Calculated properties

Within DFT-r2SCAN, AgF₇Mg₂Rb₂ (I4/mmm) is found to have a band gap E_g neglecting spin-orbit coupling (r2SCAN) of 3.88 eV. GaGeLaZn₂ (Imm2) was studied in DFT-r2SCAN, where its incompressibility equals 79 GPa. Within DFT-r2SCAN, Al₂₀ErV₂ (Fd3̄m) (remark: metallic, and in good metals electrons carry most of the heat) is found to have a Pugh's ductility index (B/G) of 1.57, a v_l of 7.23 km/s, a v_t of 4.24 km/s, a Debye velocity of 4.70 km/s, a Debye temperature (Θ_D) of 554 K and a minimum lattice thermal conductivity of 1.4 W/(m K). Within DFT-r2SCAN, CeIrO₆Sr₂ (P2₁/c) is found to have a Sr 4d contribution to N(E_F) in states per eV per Sr atom of 0.018, a Ce 5d contribution to N(E_F) in states per eV per Ce atom of 0.016, a Ce 4f contribution to N(E_F) in states per eV per Ce atom of 0.20, an Ir 5d contribution to N(E_F) in states per eV per Ir atom of 0.86 and an O 2p contribution to N(E_F) in states per eV per O atom of 0.070. Within r2SCAN+U, NiO₆Sr₃Tl (C2/c) is found to have a m_h* (4° from c) of 2.0 m0, a m*_h,b of 6.8 m0 and a hole effective mass m_h* at 4° from the (100) normal of 9.1 m0. HfMnS₃Tl (Cmcm) was studied in DFT-r2SCAN, where its electronic density of states at the Fermi level N(E_F) equals 0.26 per eV per atom. Al₂Sr₂Zn (C2/m) was studied in DFT-r2SCAN, where its average Sr Bader charge equals 1.27 e, its average Zn Bader charge equals -0.98 e and its average Al Bader charge equals -0.78 e. Within DFT-r2SCAN, Bi2CuRhO6 (P21/c) is found to have a first-neighbor distance r(Cu–O) of 1.95 Å, a first-neighbor distance r(Rh–O) of 1.99 Å and a first-neighbor distance r(Bi–O) of 2.27 Å. As measured, Rh (Fm-3m) has a volume of 13.75 Å³/atom (diffraction). hcp elemental rhodium (P6₃/mmc) was studied in DFT-r2SCAN, where its average volume per atom equals 13.8 Å³ per atom. CeGa₆Ni (P4/mmm) was studied in DFT-r2SCAN, where its shortest Ga–Ga distance equals 2.39 Å, its first-neighbor distance r(Ni–Ga) equals 2.48 Å and its first-neighbor distance r(Ce–Ga) equals 3.24 Å. AuH₄Na₃ (Pmn2₁) was studied in DFT-r2SCAN, where its 5d-projected electron count per Au site in the occupied bands equals 9.7, its VBM-referenced center of mass of the occupied Au 5d partial DOS equals -3.89 eV, its 1s-projected electron count per H site in the occupied bands equals 1.5 and its VBM-referenced center of mass of the occupied H 1s partial DOS equals -3.46 eV. Within r2SCAN shifted to the HSE06 gap, F₄LaRb (P4/mmm) is found to have an ordinary refractive index at 589 nm of 1.49 and an index of refraction for c-polarized light (589 nm) of 1.48. Within DFT-HSE06, Cl₃GaNa (P2₁/c) is found to have a computed min. direct gap of 5.24 eV and a computed E_gap with SO coupling of 5.24 eV. Within r2SCAN+U shifted to the HSE06 gap, CaCrO₃ (C2/c) is found to have a principal refractive index at 589 nm (axis inclined 3° to c) of 2.66, a refractive index along the b axis at 589 nm of 2.85 and a refractive index at 589 nm nearly normal to the bc plane of 3.77. K₂O₆Pu₃ (C2/m) was studied in DFT-r2SCAN, where its magnetic moment per atom equals 1.27 μ_B/atom. Rh₂Te₆V (C2/m) was studied in r2SCAN+rVV10, where its average QTAIM atomic volume of Rh equals 17.1 Å3, its average QTAIM atomic volume of V equals 11.4 Å3 and its average QTAIM atomic volume of Te equals 31.0 Å3. Within r2SCAN+U, Fe₃O₈Te (P2) is found to have a saturation magnetisation μ_0M_s of 0.37 T. Al₅La₃Ni (P6̄2m) was studied in DFT-r2SCAN, where its average QTAIM atomic volume of La equals 23.7 Å3, its average QTAIM atomic volume of Ni equals 21.6 Å3 and its average QTAIM atomic volume of Al equals 22.7 Å3. Within DFT-r2SCAN, InScZr₂ (Cmcm) is found to have a magnitude of C_Q(Zr) of 8.73 MHz, a highest-frequency Zr NQR line of 2.54 MHz, a V_zz(In) of 0.90 ×10²¹ V/m², an EFG asymmetry parameter η at the In site of 0.01, a magnitude of C_Q(In) of 16.8 MHz and a highest-frequency In NQR line of 2.80 MHz. Within DFT-r2SCAN, Y4Pd2Zn (R-3m) is found to have a magnitude of C_Q(Zn) of 0.842 MHz and a highest-frequency Zn NQR line of 0.253 MHz. K₂HgCl₄·H₂O (Pbam) was studied in DFT-r2SCAN, where its 1s-projected electron count per H site in the occupied bands equals 0.4, its VBM-referenced center of mass of the occupied H 1s partial DOS equals -6.71 eV, its 3p-projected electron count per Cl site in the occupied bands equals 5.7 and its VBM-referenced center of mass of the occupied Cl 3p partial DOS equals -1.33 eV. Within DFT-r2SCAN, Co₃ScSi₇ (R3̄c) is found to have a colour parameter L* of 78, an a* of 0.00, a colour coordinate b* of 4 and a C* (CIELAB color) of 4. Within DFT-r2SCAN, calcium metavanadate (Pmn2₁) is found to have an effective hole mass along the crystallographic c axis of 3.9 m0, an effective mass of holes in the a direction of 7.3 m0 and a m*_h,b of 30 m0. MnPd₆Y (P4/mmm) was studied in DFT-r2SCAN, where its stiffness matrix element C11 equals 181 GPa, its stiffness matrix element C12 equals 127 GPa, its stiffness matrix element C13 equals 129 GPa, its stiffness matrix element C33 equals 183 GPa, its stiffness matrix element C44 equals 75.3 GPa and its stiffness matrix element C66 equals 70.1 GPa. Pb2Cu2Cl7 (C2/m) was studied in DFT-HSE06, where its computed min. direct gap equals 1.07 eV and its computed E_gap with SO coupling equals 1.02 eV. Within r2SCAN+U+rVV10, BrCl₃Cr₂ (Pm) is found to have an average volume per atom of 23.8 Å³ per atom. AgLa₄NSi (Cmcm) was studied in DFT-r2SCAN, where its stiffness matrix element C11 equals 103 GPa, its stiffness matrix element C12 equals 47.3 GPa, its stiffness matrix element C13 equals 37.2 GPa, its stiffness matrix element C22 equals 106 GPa, its stiffness matrix element C23 equals 45.4 GPa and its stiffness matrix element C33 equals 103 GPa. Ir2AlB2 (I4/mmm) was studied in DFT-r2SCAN, where its colour parameter L* equals 63, its a* equals 5, its colour coordinate b* equals -10 and its C* (CIELAB color) equals 11. AlRhTh (P6̄2m) was studied in DFT-r2SCAN, where its ρ × λ (worst axis) equals 27.5 ×10⁻¹⁶ Ω m². GePd₃Sb₄Sr₂ (P4̄m2) was studied in DFT-r2SCAN, where its average volume per atom equals 24.3 Å³ per atom. Ruthenium-99 Mössbauer spectra of Ir₂RuY₃ (P3̄m1) was studied in DFT-r2SCAN, where its ruthenium isomer shift referenced to metallic ruthenium equals -0.30 mm/s, its electric quadrupole interaction parameter eQV_zz for ruthenium equals -0.01 mm/s, its V_zz(Ru) equals -0.07 ×10²¹ V/m² and its EFG asymmetry parameter η at the Ru site equals 0.00. Within DFT-r2SCAN, EuO₈RbSe₂ (C2/m) is found to have a Pugh's ductility index (B/G) of 1.62, a v_l of 2.91 km/s, a v_t of 1.69 km/s, a Debye velocity of 1.88 km/s, a Debye temperature (Θ_D) of 211 K and a minimum lattice thermal conductivity of 0.50 W/(m K).